Calculated properties

crystal  space group  case  method  remark  result  observed
Mn₂VTe₅  C2/m  -  r²SCAN+rVV10  -  magnetic moment 1.15 μB per atom  -
Sc₃AsO₆  P2₁/c  -  r²SCAN+rVV10  -  volume 12.2 Å3/atom  -
Sc₄ZrN₂  R3m  -  DFT (r2SCAN)  -  volume 17.1 Å3/atom  -
mercury titanate (HgTiO₃)  R-3  -  r²SCAN+U  -  volume 12.4 Å3/atom  -
Cu2ScO4  C2/c  -  r²SCAN+U  -  elastic shear modulus 79 GPa; E 207 GPa  -
Fe₆Ir₂GaGe₃  P-6m2  -  DFT (r2SCAN)  -  crystallographic density D_x 10.49 g/cm3; energy above the lowest-energy combination of other phases 167 meV atom⁻¹; E_coh per atom 4.76 eV per atom; density of states at the Fermi level 0.50 per eV per atom  -
AgZn₂InSe₄  I-4  light: sun, lifetime: 1, gap: HSE06, bands: hse06  AMSET (on HSE06's bands)  -  electron mobility (μ_e) of the cell's absorber 536.1 cm²/(V s); hole mobility in the cell 47.0 cm²/(V s)  -
AgZrNSe(010) surface  Pmn2₁  -  DFT (r2SCAN)  -  γ_surf 0.30 J/m²  -
Nd₂TiVO₆  I4/m  -  DFT (r2SCAN)  -  volume 11.8 Å3/atom  -
trirutile nickel tantalate  -  -  DFT (r2SCAN)  -  crystallographic density D_x 8.45 g/cm3; energy above the lowest-energy combination of other phases -32 meV atom⁻¹; E_coh per atom 6.87 eV per atom  -
CeTiGe₂  P2₁/m  -  DFT (r2SCAN)  the magnetic order is undecided  largest site-resolved magnetic moment 0.95 μB; magnetic polarization J 0.00 T; magnitude of the spin polarisation P at the Fermi energy 0.00 %  -
BaAl₂Si₂  Cmcm  -  DFT (r2SCAN)  -  volume 24.0 Å3/atom  BaAl2Si2 (Pnma): volume 23.16 Å³/atom (298 K, diffraction)